Within PET-MAD-S 1.6 (machine-learned potential), titanium(IV) carbide (space group P3m1, No. 156) is found to have an atomic volume of 11.3 Å3/atom. Experimentally, TiC (Fm-3m) has a volume of 10.13 Å³/atom (diffraction).